Computed values

Crystal & Symmetry & System & Functional & Remark & Result & observed \\
\hline
Sc2Ir3RuAs4 & C222 & - & M11-L & - & near-Fermi-level density of states (DOS, window half-width ≈ 0.4 eV) 0.521 states/eV per atom & - \\
AlAu4P10 & R3m, no. 160 & neutral Au vacancy defect (Vac_{Au}) (4-fold site), supercell of 30 atoms & r²SCAN & - & mean outward relaxation of the nearest neighbours around the defect -0.147 angstrom; largest displacement magnitude among host-lattice atoms 0.163 angstrom & - \\
CaIrSn & P4/nmm & - & r²SCAN & - & unit-cell parameter a 4.430 angstrom; unit-cell edge length c 7.097 angstrom; calculated density 8.368 g/cm³; mean nearest-neighbor separation 2.827 angstrom; shortest interatomic contact 2.689 angstrom & - \\
AlPt2 & Pnma, no. 62 & - & r²SCAN & - & calculated density 15.81 g/cm³; mean nearest-neighbor separation 2.549 angstrom; unit-cell parameter a 5.413 angstrom; b-axis length 4.076 angstrom; unit-cell edge length c 7.941 angstrom; average distance from Pt to its 12 nearest neighbors 2.785 angstrom & - \\
FeMn3Si4 & R3, no. 146 & neutral Fe vacancy defect (Vac_{Fe}), 32 atoms per supercell, pure elements as reference & LDA & doubtful: it includes the strain energy of another functional's geometry & E_f 2.3 eV & - \\
ferroelectric orthorhombic zirconium oxide & - & Zr-site In (In_{Zr}), substituted fraction x = 1/8 & GGA-PBEsol & - & total spin magnetic moment of the cell 0.999 μB; largest single-site spin moment (m_max) 0.135 μB & - \\
IrPdTe3 & Cmc21, no. 36 & (010) face, 10.4 Å thick film & LDA & doubtful: it includes the strain energy of another functional's geometry & surface formation energy 0.9 J m-2 & - \\
SScTe & Cmcm, no. 63 & neutral interstitial O (O_{i}), 36 atoms per supercell, pure elements as reference & HSE & doubtful: it includes the strain energy of another functional's geometry & E_f -2.3 eV & - \\
YAgSnTe3 & P21/m & - & vdW-DF2 & doubtful: it includes the strain energy of another functional's geometry & formation enthalpy -0.6 eV/atom & - \\
Mg2ScCu & C2/m & Li substituting for Mg (12-fold site), 1 in 16 & r²SCAN & - & near-Fermi-level density of states (DOS, window half-width ≈ 0.4 eV) 0.639 states/eV per atom & - \\
BF6InSr & P1, no. 1 & free-standing 2D crystal, 1-layer slab & r2SCAN+rVV10 & - & calculated bandgap energy 3.6 eV & - \\
Ba2BiNbO6 & C2/c, no. 15 & - & HISS & - & calculated widest DOS gap near the Fermi level EF 3.793 eV; calculated E_LUMO − E_HOMO 3.793 eV & Ba2BiNbO6 (double perovskite, R-3): band gap 2.8 eV (film, 300 K, UV-vis-NIR absorption) \\